RuPdAlGa intermetallic (Pmmm, #47) was studied in PBEsol, where its DOS near E_F (about ±0.2 eV) equals 0.295 states/eV per atom, its mean carrier speed at the Fermi energy equals 5.599 10⁵ m/s, its polycrystalline shear modulus in the Voigt-Reuss-Hill approximation equals 87.02 GPa, its modulus of elasticity (Hill average) equals 228.1 GPa, its Drude plasma energy ħω_p averaged over directions equals 4.894 eV and its directionally averaged resistivity–mean free path product equals 15.93 10⁻¹⁶ Ω m².
Within OFR2, MgRh₂ intermetallic (Fd3̄m, #227) is found to have a volume per atom of 15.6 Å³/atom.
Within HSE06, vacancy-ordered double perovskite Rb₂SnCl₆ (ε_[001] = +2%, uniaxial) is found to have a theoretical band gap of 3.84 eV. Measurements on unstrained Rb2SnCl6 (Fm-3m) find an optical gap of 4.42 eV (powder, diffuse reflectance).
Within PET-OMat-S (machine-learned potential), Ta2W2Co (I4/mmm) (remark: not the ground state) is found to have a formation enthalpy of -0.08 eV atom⁻¹.
Within PBEsol, scandium platinum fluoride (ScPtF₆) (P1̄, #2) is found to have an elastic Debye temperature θ_D of 255.4 K.
Within HSE12s, Co2AlSi2 (P-3m1) (+1.5% biaxial strain in the (10-10) plane) is found to have a theoretical band gap of 0.00 eV.
Within HSE06, RuCo8 (I4/mmm) (remark: doubtful: the cell isn't fully relaxed) is found to have a formation enthalpy of -0.15 eV atom⁻¹.
Within PBEsol, RuCo₂Ga₃ intermetallic (P4/mmm, #123) is found to have a volume per atom of 12.1 Å³/atom.
Al₂NP (Pmn2₁, #31) ((001)-plane biaxial strain: -1%) was studied in r2SCAN, where its min. optical phonon freq. at Γ (imag. as negative) equals 107.5 cm-1, its lattice thermal conductivity at 300 K, averaged over x, y and z equals 40.24 W/(m K) and its isotopically pure lattice thermal conductivity κ_pure at 300 K, averaged over x, y and z equals 40.25 W/(m K).
LaNbO4 (I41/a) (+3% uniaxial strain along [001], other dimensions held) was studied in HISS+SOC, where its theoretical band gap equals 6.57 eV. In experiments on unstrained LaNbO4 (monoclinic fergusonite, C2/c), the band gap is 4.35 eV (powder, UV-vis diffuse reflectance).
Sr2H2BrI (P4mm) was studied in r2SCAN, where its CBM effective mass equals 0.51 m_e.
Within HSE06+D3, zirconium chloride (ZrCl₄) (I4̄2m, #121) (at 2 GPa) is found to have a cell length a of 5.205 angstrom, a lattice parameter c of 10.41 angstrom, a volumetric mass density of 2.744 g/cm³, a mean nearest-neighbour distance of 2.309 angstrom, a shortest Cl–X distance (X in the first shell) of 2.309 angstrom and a longest Cl bond length in the first coordination shell of 2.309 angstrom. When ZrCl4 (monoclinic, P2/c) at ambient pressure is measured, the density is 2.8 g/cm³.
Ca4PdPtAu2P4 (Imm2) was studied in HSEsol, where its energy relative to the composition-weighted average of Ca₂PdAuP₂ and Ca₂PtAuP₂ in their P6̄m2 forms equals -2.085 meV atom⁻¹.
scandium indium aluminum nitride (ScInAl₂N₄) (P2/m, #10) ((001)-plane biaxial strain: +2%) was studied in MACE-MPA-0 (machine-learned potential), where its volume per atom equals 10.7 Å³/atom.
Within PBEsol, beryllium cadmium selenide (BeCd₄Se₅) (R3m, #160) is found to have a volume per atom of 25.8 Å³/atom.
SrMgAu2Sn2 (P-3m1) was studied in LDA (VWN), where its DOS near E_F (about ±0.2 eV) equals 0.353 states/eV per atom.
Within HSE06, ZnSbAs (P3m1, #156) is found to have a min. optical phonon freq. at Γ (imag. as negative) of 84.94 cm-1.
Within r2SCAN, LiSi₂Sb₃ (Imm2, #44) is found to have a volumetric mass density of 4.245 g/cm³, a mean nearest-neighbour distance of 2.578 angstrom, a cell length a of 4.193 angstrom, a unit-cell edge length b of 12.81 angstrom, a lattice parameter c of 6.242 angstrom and an average nearest-neighbor distance at the 4-coordinate Sb site of 2.630 angstrom.
Within HSE06, LaPdGe₂Si (I4mm, #107) is found to have a theoretical band gap of 0.00 eV.
Within WC, Ta2MoAu (Fm-3m) is found to have a DOS near E_F (about ±0.2 eV) of 0.708 states/eV per atom and a mean carrier speed at the Fermi energy of 4.105 10⁵ m/s.
Within WC, Bi2PS (R-3m) (on the lattice of Bi2AsS) is found to have a DOS near E_F (about ±0.2 eV) of 0.469 states/eV per atom and a mean carrier speed at the Fermi energy of 8.412 10⁵ m/s.
Within PET-OMat-S (machine-learned potential), Y₈Si₅C (I4̄, #82) (remark: without LO-TO splitting) is found to have a top zone-centre optical mode of 352 cm-1.
silver cadmium selenide (Ag₂CdSe₄) (I4₁/a, #88) was studied in LDA (remark: doubtful: the cell's symmetry or starting geometry may have kept it from a lower structure), where its DOS near E_F (about ±0.4 eV) equals 0.375 states/eV per atom.
Within HSE06, TiTa₂SiC₄ (P3m1, #156) is found to have a stiffness matrix element C33 of 366.8 GPa, a stiffness matrix element C44 of 62.04 GPa, a Voigt-Reuss-Hill Poisson ratio ν_VRH of 0.316, a polycrystalline longitudinal sound velocity of 6.425 km/s, a v_t (polycrystal) of 3.335 km/s and an elastic Debye temperature θ_D of 475.6 K.